ordered In0.4Al0.6P0.2As0.8 (#8) was studied in MACE-MPA-0 (machine-learned potential), where its polycrystalline shear modulus in the Voigt-Reuss-Hill approximation equals 29.71 GPa, its polycrystalline Young's modulus (Hill) equals 78.18 GPa, its Voigt-Reuss-Hill Poisson ratio ν_VRH equals 0.316, its hardness (Vickers, empirical estimate) equals 4.486 GPa, its polycrystalline longitudinal sound velocity equals 5.092 km/s and its polycrystalline shear wave velocity equals 2.642 km/s. Within DFT (PBEsol), the (100) surface plane of yttrium manganese germanide YMn2Ge2 (#139) (t_film = 7.8 Å) is found to have a net magnetization of 0.8 μB/atom. Within OFR2, Hf3Cu2Zn3 (P-62m) is found to have a mean density of states in a window of roughly ±0.4 eV centred on E_F of 0.780 states/eV per atom. Ag substituting for Mn (next to 4 Co and 4 Mn) in Mn-Co-Al compound Mn2CoAl (#216) (substituted fraction x = 1/16) was studied in DFT (PBEsol) (remark: doubtful: the moment doesn't fit the electron count, so bands are partly filled on this k-mesh), where its net magnetic moment of the simulation cell (spin only) equals 11.11 Bohr magnetons and its largest local spin magnetic moment μ_spin equals 2.496 Bohr magnetons. Within evGW@r2SCAN, the magnesium mercury telluride MgHg2Te3 (#8) is found to have a computed max. energy gap near E_F of 1.077 eV and a computed ε(lowest unoccupied) − ε(highest occupied) of 1.077 eV. ordered Mg0.5Cd0.5S0.75Se0.25(010) (#8) (t_film = 10.3 Å) was studied in hybrid DFT (HSE06), where its mean nearest-neighbour distance equals 2.458 Å, its slab thickness d between the centres of the outermost atoms equals 8.956 Å and its shortest interatomic distance equals 2.359 Å. Hf substituting for Ti in Ti-Nb-Ga compound TiNb2Ga4 (#139) (substituted fraction x = 1/4) was studied in hybrid DFT (HSE06), where its mean density of states in a window of roughly ±0.4 eV centred on E_F equals 0.265 states/eV per atom. ordered Sn0.5Si1.5GeC (#6) was studied in PET-OMat-S (machine-learned potential), where its frequency of the highest optical mode at Γ in the computed cell equals 918.8 cm⁻¹. HfTiZr2Se2O10 (Cm) was studied in r2SCAN+D3(BJ), where its enthalpy of mixing ΔH_mix from the Pm end members HfZrSeO5 and TiZrSeO5 equals -3.310 meV per atom. Within DFT (PBEsol), the (100) surface of CsKS (P4/nmm) (12.6 Å film) is found to have a surface energy of 0.3 J/m². Within hybrid DFT (HSE06), Rb2CuTaSe4 (P-1) is found to have a computed max. energy gap near E_F of 2.938 eV and a computed ε(lowest unoccupied) − ε(highest occupied) of 2.938 eV. Within BLYP, the (100) surface plane of Ta-Ir compound TaIr (#51) (t_film = 6.9 Å) is found to have a mean density of states in a window of roughly ±0.2 eV centred on E_F of 1.202 states/eV per atom. the Hf-Nb-Ru compound Hf5NbRu4 (#123) was studied in DFT (r2SCAN), where its cell parameter a equals 3.234 Å, its c-axis length equals 16.69 Å, its theoretical density equals 13.22 g/cc, its mean nearest-neighbour distance equals 2.813 Å and its shortest interatomic distance equals 2.789 Å. Within HISS, LaNi2Al3 (P6/mmm) is found to have a mean density of states in a window of roughly ±0.4 eV centred on E_F of 0.455 states/eV per atom. A neutral Se vacancy defect (site 1 of 3) in ordered GaSe0.75S0.25 (#187) (48-atom supercell, referenced to the pure elements) was studied in r2SCAN+D3(BJ), where its energy of formation equals 3.1 eV. Within LAK, Ge substituting for In in yttrium scandium indium nitride YSc2InN4 (#47) (substituted fraction x = 1/4) (remark: doubtful: it includes the strain energy of another functional's geometry) is found to have a ΔE_sub of 1.8 eV. Ir substituting for Ru (site 2 of 3) in Ca2Ru3O8 (P1) (1 in 6) was studied in TASK, where its net magnetic moment of the simulation cell (spin only) equals 7 Bohr magnetons and its largest local spin magnetic moment μ_spin equals 1.693 Bohr magnetons. Within DFT (r2SCAN), a neutral Pt vacancy defect in Pt-Ni-Cu compound PtNiCu2 (#119) (32-atom supercell) is found to have an average nearest-neighbor outward relaxation at the defect site of -0.052 Å and a largest atomic shift in the host crystal of 0.108 Å. Within DFT-LDA, cubic GaPu3(111) (t_film = 5.1 Å) (remark: not the ground state) is found to have a surface energy of 1.4 J/m². Within r2SCAN+D3(BJ), the Mg-Ag-Al compound Mg3Ag4Al (#166) is found to have a mean density of states in a window of roughly ±0.4 eV centred on E_F of 0.251 states/eV per atom. the Sc-Ta-Fe compound ScTa4Fe5 (#123) was studied in HISS, where its mean density of states in a window of roughly ±0.2 eV centred on E_F equals 0.285 states/eV per atom, its spin polarization near the Fermi level equals 64.22 % and its largest local spin magnetic moment μ_spin equals 2.112 Bohr magnetons. Within HSEsol, a (001) film of BaMg2Au (about 13 Å thick (on the ordered crystal's own axes), with Cd for the outermost Mg) is found to have a computed band gap of 0.0 eV. Within WC, the (101) surface of BaCo2N2 (I4/mcm) (7.5 Å film) is found to have a computed band gap of 0.0 eV. Within DFT (r2SCAN), Mo substituting for Nb (site 1 of 5) in Ti-Nb compound TiNb10 (#12) (substituted fraction x = 1/30) is found to have a mean density of states in a window of roughly ±0.4 eV centred on E_F of 1.359 states/eV per atom. Within DFT (r2SCAN), Au substituting for Cu in a sheet of Cu2SnCl6 (1 in 8) is found to have an EA of 5.0 eV. Cs3FH2 (#139) was studied in DFT (PBEsol), where its mean atomic volume equals 29 Å^3/atom. Within r2SCAN+rVV10, the (100) surface plane of Ru-In compound RuIn3 (#136) (t_film = 14.0 Å) (remark: doubtful: it includes the strain energy of another functional's geometry) is found to have a surface energy of 1.7 J/m². When Br3FeH4N (P63) is measured, a = 7.398, c = 6.331 Å (295 K, powder neutron diffraction). Br3FeH4N (#173) was studied in DFT (r2SCAN), where its cell parameter a equals 7.529 Å and its c-axis length equals 6.279 Å. The (101) surface plane of Fe-Co compound FeCo4 (#87) (t_film = 7.6 Å) was studied in r2SCAN+rVV10, where its net magnetization equals 2.1 μB/atom. Within r2SCAN+rVV10, γ-CuMoO4 (remark: doubtful: it includes the strain energy of another functional's geometry) is found to have an E_f of -1.7 eV atom⁻¹. Within MS-PBEl, Bi substituting for Ta in cubic Laves phase Cr2Ta (substituted fraction x = 1/8) is found to have a ΔE_sub of 2.1 eV. Within DFT (r2SCAN), Li substituting for Ag (site 2 of 4) in Ag-Al compound Ag5Al3 (#107) (dopant: Li, 20%) is found to have a mean density of states in a window of roughly ±0.4 eV centred on E_F of 0.237 states/eV per atom.